compound & symmetry & system & method & remark & result & measured \\
\hline
SnGeSi8 & Imm2 & - & DFT-HSE06 & - & calculated min. direct gap 0.827 eV & - \\
C6H2I4 & P21/c, monoclinic & - & rVV10 & - & D_calc 3.900 g/cm3; mean distance to the closest neighbouring atom 1.541 angstrom; lattice parameter a 4.286 angstrom; unit-cell edge length b 11.79 angstrom; length of lattice vector c 10.08 angstrom; lattice angle β of the conventional cell 103.7 degrees & - \\
Sn3SeTe2 & P-3m1, trigonal & P-3m1 chemical order, 17% hetero-pairs & PET-OMat-S (machine-learned potential) & - & formation enthalpy -0.34 eV atom⁻¹ & - \\
Li2NbF6 & P-31m, trigonal & - & DFT-r2SCAN & - & volume 10.7 Å3/atom & volume 10.95 Å³/atom (diffraction) \\
ZrNi4Au4 & I4/mmm, tetragonal & - & DFT (LDA) & doubtful: it includes the strain energy of another functional's geometry & formation enthalpy -0.05 eV atom⁻¹ & - \\
C8H6S2 & P21/c, monoclinic & - & GW (G0W0@PBEsol) & - & calculated bandgap energy 4.32 eV & - \\
C16H12O2Se9 & P-1, triclinic & - & rVV10 & - & calculated bandgap energy 1.05 eV & - \\
Sr2PtZn & R3m, rhombohedral & - & PET-MAD-S 1.6 (machine-learned potential) & - & elastic stiffness c44 13.31 GPa; isotropic Poisson ratio (VRH) 0.305; polycrystalline longitudinal sound velocity 3.171 km s⁻¹; S-wave velocity of the polycrystalline material 1.680 km s⁻¹; Debye temperature derived from elastic moduli 173.7 K & - \\
Al7PSb6 & I-4m2 & +1.5% uniaxial strain along [100] & N12 & - & strain energy per atom 1.631 meV/atom; longitudinal stress in uniaxial tension (+) or compression (−) 1.292 GPa & - \\
K3SeO4F & I4/mcm, tetragonal & sheared by +1.5% between the [100] and [001] axes & DFT-r2SCAN & - & mean distance to the closest neighbouring atom 2.120 angstrom; shortest bond length from Se to its first coordination sphere 1.654 angstrom; distance from selenium to the furthest atom in its first coordination sphere 1.655 angstrom & - \\
MgPt2Si2 & Cmcm, orthorhombic & - & MACE-MPA-0 (machine-learned potential) & - & bulk modulus 142 GPa & - \\
Y4Ag2ZnGa & R-3m, rhombohedral & - & r2SCAN+rVV10 & - & formation enthalpy -0.45 eV atom⁻¹ & - \\
LiTaO2 & R3m, rhombohedral & - & DFT-PBEsol & - & lattice parameter a 2.879 angstrom; length of lattice vector c 15.94 angstrom; D_calc 9.573 g/cm3; mean distance to the closest neighbouring atom 2.102 angstrom & - \\
YCoMn & Pmma, orthorhombic & - & DFT-HSE06 & - & volume 17.1 Å3/atom & - \\
CaZrSeO6 & P312, trigonal & biaxial ε_∥ = +1.6%, (11-20) plane & DFT-HSE06 & - & calculated bandgap energy 3.89 eV & - \\
Y2Ti2Rh3 & R-3m, rhombohedral & - & MACE-MPA-0 (machine-learned potential) & - & Hill shear modulus 30.76 GPa; Hill-averaged Young's modulus 78.06 GPa; elastic stiffness c11 152.5 GPa; elastic stiffness c12 69.84 GPa; elastic stiffness c13 44.60 GPa; elastic stiffness c33 39.32 GPa & - \\
Ni3Sb & Pm-3m, cubic & - & RPA@r2SCAN & - & formation enthalpy -0.13 eV atom⁻¹ & Ni3Sb (δ, Pmmn): formation enthalpy -75.3 kJ/mol \\
Mo4AlGeC2 & P-6m2, hexagonal & - & HSEsol & - & calculated bandgap energy 0.00 eV & - \\
CHP5O3 & Cc, monoclinic & - & TASK & doubtful & hole effective mass m_h* harmonically averaged over directions 1.347 m_0 & - \\
SrB2PtO6 & R-3, rhombohedral & - & DFT-PBEsol & - & Debye temperature derived from elastic moduli 419.5 K & - \\
MoIr2 & P6/mmm, hexagonal & - & WC & - & DOS within ~0.2 eV of E_F 0.949 states/eV per atom; mean carrier speed at the Fermi energy 5.203 10⁵ m/s & - \\
ZrTiS6 & P-1 & - & HSE06+D3(BJ) & - & electron effective mass m* 0.77 m_0 & - \\
CV2 & P-3m1 & +1% biaxial strain in the (11-20) plane & AM05 & - & DOS within ~0.2 eV of E_F 0.521 states/eV per atom; mean carrier speed at the Fermi energy 2.108 10⁵ m/s & - \\
Lu2Pd5B4 & Fmmm, orthorhombic & - & r2SCAN+SOC & - & volume 13.4 Å3/atom & - \\
Ir2Pb & Pnma & - & DFT-r2SCAN & - & formation enthalpy 0.51 eV atom⁻¹ & - \\
Hg3Zn3S4Se2 & P3m1, trigonal & - & SOGGA11 & doubtful: it includes the strain energy of another functional's geometry & formation enthalpy -0.34 eV atom⁻¹ & - \\
C14 YOs2 & P63/mmc & +2.4% biaxial strain in the (0001) plane & DFT-PBEsol & - & volume 17.8 Å3/atom & - \\
KClF6 & R-3m & +1.6% biaxial strain in the (11-20) plane & DFT-HSE06 & - & lattice parameter a 5.477 angstrom; length of lattice vector c 15.11 angstrom; D_calc 2.424 g/cm3; mean distance to the closest neighbouring atom 1.933 angstrom; shortest bond length from K to its first coordination sphere 3.067 angstrom; distance from potassium to the furthest atom in its first coordination sphere 3.130 angstrom & - \\
Pd2CuIn & P4/mmm, tetragonal & - & MS1 & - & volume 15.0 Å3/atom & - \\
TaFe2Al & P4/mmm, tetragonal & - & DFT-PBEsol & - & elastic stiffness c44 112.4 GPa; isotropic Poisson ratio (VRH) 0.266; polycrystalline longitudinal sound velocity 6.082 km s⁻¹; S-wave velocity of the polycrystalline material 3.434 km s⁻¹; Debye temperature derived from elastic moduli 488.1 K & - \\
Ga2TeSe & P-3m1, trigonal & under 2 GPa & HSE06+D3 & - & volume 26.0 Å3/atom & - \\
Ga5PAs4 & Imm2, orthorhombic & biaxial ε_∥ = -1.5%, (001) plane & DFT (LDA) & - & calculated min. direct gap 0.739 eV & GaP0.2As0.8 (alloy, F-43m): band gap 1.67 eV (polycrystal, 1e+17 carriers per cm³, 300 K, direct, electroreflectance) \\